Simulation summary

Compound, Space group, System, experimental value, Theory, Remark, Result
HfZrTiN₃, No. 44, -, -, SevenNet-l3i5 (machine-learned potential), -, polycrystalline shear modulus in the Voigt-Reuss-Hill approximation 126.8 GPa; Young's modulus E in the Hill approximation 325.6 GPa; Poisson's ratio νH in the Hill approximation 0.283; aggregate compressional wave velocity VP 6.892 km/s; shear sound speed (polycrystalline) 3.788 km/s; Debye temperature from elastic constants 560.9 K
LiPt7, Fm-3m, -, -, PET-OMAD-S (machine-learned potential), -, polycrystalline shear modulus in the Voigt-Reuss-Hill approximation 85.16 GPa; Young's modulus E in the Hill approximation 227.3 GPa; elastic modulus C11 307.9 GPa; elastic modulus C12 189.6 GPa; elastic modulus C44 108.7 GPa; Poisson's ratio νH in the Hill approximation 0.335
Sc₂GeSiO₇, No. 8, -, -, SevenNet-0 (machine-learned potential), -, polycrystalline shear modulus in the Voigt-Reuss-Hill approximation 57.34 GPa; Young's modulus E in the Hill approximation 151.7 GPa; Poisson's ratio νH in the Hill approximation 0.323; aggregate compressional wave velocity VP 7.694 km/s; shear sound speed (polycrystalline) 3.935 km/s; Debye temperature from elastic constants 568.0 K
L12 Ni3Pt, Pm-3m, -, -, PET-OMat-S (machine-learned potential), -, polycrystalline shear modulus in the Voigt-Reuss-Hill approximation 89.00 GPa; Young's modulus E in the Hill approximation 233.5 GPa; elastic modulus C11 284.3 GPa; elastic modulus C12 168.1 GPa; elastic modulus C44 118.5 GPa
BaCaSn₂O₆, No. 123, -, -, MACE-MPA-0 (machine-learned potential), -, polycrystalline shear modulus in the Voigt-Reuss-Hill approximation 80.13 GPa; Young's modulus E in the Hill approximation 202.3 GPa; elastic modulus C11 262.8 GPa; elastic modulus C12 87.45 GPa; elastic modulus C13 77.54 GPa; elastic modulus C33 266.6 GPa
Al₃B₂P₂As₃, No. 160, -, -, MACE-MPA-0 (machine-learned potential), -, polycrystalline shear modulus in the Voigt-Reuss-Hill approximation 36.51 GPa; Young's modulus E in the Hill approximation 95.00 GPa; elastic modulus C11 136.3 GPa; elastic modulus C12 56.81 GPa; elastic modulus C13 42.74 GPa; elastic modulus C33 159.1 GPa
RuCo₂MnNi₄, No. 115, -, -, PET-OMat-S (machine-learned potential), -, polycrystalline shear modulus in the Voigt-Reuss-Hill approximation 83.24 GPa; Young's modulus E in the Hill approximation 214.3 GPa; elastic modulus C11 233.0 GPa; elastic modulus C12 132.0 GPa; elastic modulus C13 139.9 GPa; elastic modulus C33 222.0 GPa
magnesium oxide, No. 225, -, "shear modulus = 128 GPa (recommended reference value G0, fully dense), Young's modulus = 315 GPa (ceramic, 293 K), C11 = 294 GPa (periclase, single crystal, 298 K, adiabatic), C12 = 91 GPa (rock-salt), C44 = 155 GPa", rigid-ion Morse (force field), -, polycrystalline shear modulus in the Voigt-Reuss-Hill approximation 101.0 GPa; Young's modulus E in the Hill approximation 252.5 GPa; elastic modulus C11 295.4 GPa; elastic modulus C12 105.1 GPa; elastic modulus C44 105.1 GPa
ScTiGa₂O₆, No. 146, -, -, SevenNet-l3i5 (machine-learned potential), -, polycrystalline shear modulus in the Voigt-Reuss-Hill approximation 60.25 GPa; Young's modulus E in the Hill approximation 161.7 GPa; elastic modulus C11 292.0 GPa; elastic modulus C12 162.0 GPa; elastic modulus C13 110.1 GPa; elastic modulus C33 220.0 GPa
GeSi₄, No. 12, -, "Si0.8Ge0.2 (alloy, Fd-3m): Young's modulus = 141 GPa (polycrystal, n-type, ball milled, spark plasma sintered, nanoindentation), Poisson's ratio = 0.235 (polycrystal, n-type, ball milled and hot pressed), nanoindentation hardness = 13.7 GPa (polycrystal, n-type, spark plasma sintered)", GFN1-xTB (tight binding), -, "polycrystalline shear modulus in the Voigt-Reuss-Hill approximation 43.90 GPa; Young's modulus E in the Hill approximation 111.9 GPa; Poisson's ratio νH in the Hill approximation 0.274; theoretical Vickers hardness (Hv, empirical model) 6.628 GPa; aggregate compressional wave velocity VP 7.173 km/s; shear sound speed (polycrystalline) 4.001 km/s"
wurtzite gallium phosphide, -, -, "GaP (F-43m): shear modulus = 55.3 GPa (isotropic average of measured elastic constants), Young's modulus = 139 GPa (polycrystal, 298 K)", GFN1-xTB (tight binding), -, polycrystalline shear modulus in the Voigt-Reuss-Hill approximation 38.92 GPa; Young's modulus E in the Hill approximation 98.31 GPa; elastic modulus C11 125.7 GPa; elastic modulus C12 46.41 GPa; elastic modulus C13 32.81 GPa; elastic modulus C33 146.5 GPa
NaLiIr2O4, P2/m, -, -, MACE-MPA-0 (machine-learned potential), -, polycrystalline shear modulus in the Voigt-Reuss-Hill approximation 42.03 GPa; Young's modulus E in the Hill approximation 111.9 GPa; Poisson's ratio νH in the Hill approximation 0.332; aggregate compressional wave velocity VP 4.278 km/s; shear sound speed (polycrystalline) 2.147 km/s; Debye temperature from elastic constants 323.4 K
ZrMoSi₄, No. 22, -, -, MACE-MPA-0 (machine-learned potential), -, polycrystalline shear modulus in the Voigt-Reuss-Hill approximation 103.5 GPa; Young's modulus E in the Hill approximation 260.4 GPa
MnAs2O6, P-31m, -, -, PET-OMat-S (machine-learned potential), -, polycrystalline shear modulus in the Voigt-Reuss-Hill approximation 65.12 GPa; Young's modulus E in the Hill approximation 167.5 GPa; elastic modulus C11 311.6 GPa; elastic modulus C12 128.3 GPa; elastic modulus C13 56.97 GPa; elastic modulus C33 159.9 GPa
RhCo₆Ni, No. 6, -, -, PET-OMat-S (machine-learned potential), -, polycrystalline shear modulus in the Voigt-Reuss-Hill approximation 95.71 GPa; Young's modulus E in the Hill approximation 237.5 GPa
GaAlSb2, P3m1, -, -, PET-MAD-S 1.6 (machine-learned potential), -, polycrystalline shear modulus in the Voigt-Reuss-Hill approximation 29.25 GPa; Young's modulus E in the Hill approximation 73.57 GPa; elastic modulus C11 93.86 GPa; elastic modulus C12 34.60 GPa; elastic modulus C13 22.22 GPa; elastic modulus C33 109.3 GPa
In₃PAsSb, No. 6, -, -, MACE-MPA-0 (machine-learned potential), -, "polycrystalline shear modulus in the Voigt-Reuss-Hill approximation 19.55 GPa; Young's modulus E in the Hill approximation 51.88 GPa; Poisson's ratio νH in the Hill approximation 0.327; theoretical Vickers hardness (Hv, empirical model) 2.952 GPa; aggregate compressional wave velocity VP 3.834 km/s; shear sound speed (polycrystalline) 1.945 km/s"
In₂PAs, No. 46, -, -, MACE-MPA-0 (machine-learned potential), -, "polycrystalline shear modulus in the Voigt-Reuss-Hill approximation 24.26 GPa; Young's modulus E in the Hill approximation 64.22 GPa; max. Γ phonon freq. (computed cell) 304.3 cm^-1; ΔE relative to the R3m configuration -2.421 meV/atom; Poisson's ratio νH in the Hill approximation 0.324; theoretical Vickers hardness (Hv, empirical model) 3.663 GPa"
Au₅Sb, No. 155, -, -, MACE-MPA-0 (machine-learned potential), -, polycrystalline shear modulus in the Voigt-Reuss-Hill approximation 9.34 GPa; Young's modulus E in the Hill approximation 27.26 GPa; elastic modulus C11 124.2 GPa; elastic modulus C12 107.1 GPa; elastic modulus C13 103.5 GPa; elastic modulus C33 118.0 GPa
zirconium germanate, No. 12, -, -, rigid-ion Morse (force field), doubtful: it relaxed to a cell whose proportions differ from the given one's by over 8%, polycrystalline shear modulus in the Voigt-Reuss-Hill approximation 59.63 GPa; Young's modulus E in the Hill approximation 161.1 GPa; Poisson's ratio νH in the Hill approximation 0.351; aggregate compressional wave velocity VP 7.230 km/s; shear sound speed (polycrystalline) 3.466 km/s; Debye temperature from elastic constants 497.3 K
YScAl₄N₆, No. 8, -, -, PET-OMAD-S (machine-learned potential), -, polycrystalline shear modulus in the Voigt-Reuss-Hill approximation 77.02 GPa; Young's modulus E in the Hill approximation 200.9 GPa; Poisson's ratio νH in the Hill approximation 0.304; aggregate compressional wave velocity VP 8.515 km/s; shear sound speed (polycrystalline) 4.517 km/s; Debye temperature from elastic constants 657.5 K
MnFe₂Ni₉, No. 65, -, -, MEAM (force field), -, polycrystalline shear modulus in the Voigt-Reuss-Hill approximation 84.26 GPa; Young's modulus E in the Hill approximation 219.1 GPa
Co3NiCu2, Cm, -, -, EAM (force field), -, polycrystalline shear modulus in the Voigt-Reuss-Hill approximation 65.43 GPa; Young's modulus E in the Hill approximation 171.8 GPa; Poisson's ratio νH in the Hill approximation 0.313; aggregate compressional wave velocity VP 5.201 km/s; shear sound speed (polycrystalline) 2.715 km/s; Debye temperature from elastic constants 402.9 K
PbGe₇, No. 156, -, -, PET-OMat-S (machine-learned potential), -, polycrystalline shear modulus in the Voigt-Reuss-Hill approximation 28.34 GPa; Young's modulus E in the Hill approximation 70.96 GPa; elastic modulus C11 86.52 GPa; elastic modulus C12 28.24 GPa; elastic modulus C13 25.13 GPa; elastic modulus C33 99.75 GPa
Co₄HfZrSi₄, No. 65, -, -, PET-OMat-S (machine-learned potential), -, polycrystalline shear modulus in the Voigt-Reuss-Hill approximation 98.71 GPa; Young's modulus E in the Hill approximation 250.3 GPa
SrCaO₂, No. 166, -, -, MACE-MPA-0 (machine-learned potential), -, polycrystalline shear modulus in the Voigt-Reuss-Hill approximation 61.93 GPa; Young's modulus E in the Hill approximation 151.9 GPa; elastic modulus C11 173.0 GPa; elastic modulus C12 53.00 GPa; elastic modulus C13 49.70 GPa; elastic modulus C33 181.4 GPa
In3Ag5O4, C2/m, -, -, MACE-MPA-0 (machine-learned potential), -, polycrystalline shear modulus in the Voigt-Reuss-Hill approximation 7.78 GPa; Young's modulus E in the Hill approximation 21.82 GPa; Poisson's ratio νH in the Hill approximation 0.403; aggregate compressional wave velocity VP 2.672 km/s; shear sound speed (polycrystalline) 1.079 km/s; Debye temperature from elastic constants 134.9 K
AgBiO₂, No. 166, -, -, PET-MAD-S 1.6 (machine-learned potential), -, polycrystalline shear modulus in the Voigt-Reuss-Hill approximation 17.17 GPa; Young's modulus E in the Hill approximation 48.54 GPa; elastic modulus C11 117.5 GPa; elastic modulus C12 61.05 GPa; elastic modulus C13 78.96 GPa; elastic modulus C33 210.5 GPa
InS, Fm-3m, on the lattice of InSe, -, PET-MAD-S 1.6 (machine-learned potential), -, polycrystalline shear modulus in the Voigt-Reuss-Hill approximation 16.70 GPa; Young's modulus E in the Hill approximation 44.19 GPa; elastic modulus C11 54.14 GPa; elastic modulus C12 35.33 GPa; elastic modulus C44 24.53 GPa
BBiO₄, No. 82, -, -, AM05, -, polycrystalline shear modulus in the Voigt-Reuss-Hill approximation 12.59 GPa; Young's modulus E in the Hill approximation 33.47 GPa; elastic modulus C11 68.42 GPa; elastic modulus C12 11.39 GPa; elastic modulus C13 28.16 GPa
La5N4P, C2/m, -, -, PET-MAD-S 1.6 (machine-learned potential), -, polycrystalline shear modulus in the Voigt-Reuss-Hill approximation 53.96 GPa; Young's modulus E in the Hill approximation 136.2 GPa
NbRuIrCo, No. 47, -, -, MACE-MPA-0 (machine-learned potential), -, polycrystalline shear modulus in the Voigt-Reuss-Hill approximation 126.4 GPa; Young's modulus E in the Hill approximation 329.6 GPa; Poisson's ratio νH in the Hill approximation 0.304; aggregate compressional wave velocity VP 5.858 km/s; shear sound speed (polycrystalline) 3.108 km/s; Debye temperature from elastic constants 427.8 K